compound & symmetry & system & theory & remark & result & experimental value \\
\hline
H4NF & P63mc & - & r²SCAN & doubtful & hole effective mass (harmonic mean over directions) 7.313 m_e & - \\
TiWSi$_{4}$ & Amm2 & - & RPBE & doubtful: it includes the strain energy of another functional's geometry & E$_{f}$ -0.18 eV/atom & - \\
K$_{2}$CuAs & Cmcm & under an applied pressure of 3 GPa & GGA-PBE & - & minimum optical phonon frequency ω$_{min}$ at the Γ point (imaginary modes negative) 78.06 cm^-1 & - \\
C3Si & P-4m2 & +2% biaxial strain in the (001) plane, other dimensions held & RPBE & without LO-TO splitting & highest optical phonon frequency at Γ 994 cm^-1 & - \\
TiO$_{2}$ & Pnma & - & GGA-PBE & - & calculated band-gap energy 3.14 eV & TiO2 (TiO2(B)): band gap = 3.0 eV (n-type) \\
MnCr$_{2}$CoB$_{2}$ & Cm & - & GGA-PBEsol & - & avg. NN distance at the Cr site (15 neighbors) 2.463 angstrom & - \\
NbNO$_{5}$ & P4/nmm & - & HSE06@PBE & - & calculated band-gap energy 4.10 eV & - \\
hexagonal-diamond Ge & P63/mmc & +1.5% biaxial strain in the (0001) plane, other dimensions held & GFN1-xTB (tight binding) & - & minimum optical phonon frequency ω$_{min}$ at the Γ point (imaginary modes negative) 50.96 cm^-1 & - \\
hcp Ru & P63/mmc & +2.25% biaxial strain in the (0001) plane & WC & - & N(E) within ~0.2 eV of E$_{F}$ 0.811 states/eV per atom; average Fermi velocity 6.592 10⁵ m/s & - \\
Ga$_{2}$Al$_{4}$As$_{3}$Sb$_{3}$ & Cm & - & PBE0@PBE & - & calculated band-gap energy 1.66 eV & - \\
zinc-blende InP & F-43m & - & GFN1-xTB (tight binding) & - & cell volume per atom 26.7 Å³/atom & volume = 25.03 Å³/atom (diffraction) \\
Zr$_{3}$Si$_{2}$ & P4/mbm & - & GGA-PBE & - & N(E) within ~0.2 eV of E$_{F}$ 0.769 states/eV per atom & - \\
Hf$_{6}$BiSb & P$\bar{6}$m2 & - & SevenNet-l3i5 (machine-learned potential) & - & bulk modulus 112 GPa & - \\
AgBF4 & Cmcm & on the lattice of NaBF4 & r²SCAN & - & average ε$_{∞}$ 2.246; mean long-wavelength refractive index 1.499 & - \\
Ba2FeTaO6 & P4/mmm & at 12 GPa & r²SCAN & - & N(E) within ~0.2 eV of E$_{F}$ 0.144 states/eV per atom; spin polarization near E$_{F}$ -42.86 %; highest spin magnetic moment among all atomic sites 3.941 μB & - \\
δ-MoN & P6$_{3}$mc & (0001)-plane biaxial strain: +2.4% & DFT-LDA & - & N(E) within ~0.4 eV of E$_{F}$ 0.391 states/eV per atom & - \\
SnSi$_{5}$ & P2$_{1}$/m & - & GW (G0W0 from PBE) & - & calculated direct band gap 0.766 eV & - \\
SnGeO4 & - & sheet, +1.6% uniaxial strain along a shortest lattice vector, other dimensions held & rigid-ion Morse (force field) & without LO-TO splitting & highest optical phonon frequency at Γ 785 cm^-1 & - \\
Fe$_{6}$PtNi & P4/mmm & - & TPSS & doubtful: it includes the strain energy of another functional's geometry & E$_{f}$ 0.00 eV/atom & - \\
PbCdSnTe$_{3}$ & Cm & under uniaxial strain of +3% in the [100] direction & PET-OMat-S (machine-learned potential) & - & E(ε) − E(0) 1.496 meV/atom; stress along the uniaxial loading direction (positive for tension) 0.508 GPa & - \\
TeMoO$_{6}$ & P4/mmm & - & PET-OMAD-S (machine-learned potential) & - & cell volume per atom 14.3 Å³/atom & - \\
Ba$_{2}$ZrTiO$_{6}$ & Fm$\bar{3}$m & under uniaxial strain of -0.5% in the [110] direction & rev-vdW-DF2 & doubtful & hole effective mass (harmonic mean over directions) 1.144 m_e & - \\
β-WB & Cmcm & under uniaxial strain of -0.75% in the [001] direction & r²SCAN & - & first-shell B bond distance (max.) 1.855 angstrom; average lateral strain 0.217 % & - \\
Hg$_{3}$STe$_{2}$ & P3m1 & - & PET-OMat-S (machine-learned potential) & - & E$_{f}$ -0.12 eV/atom & - \\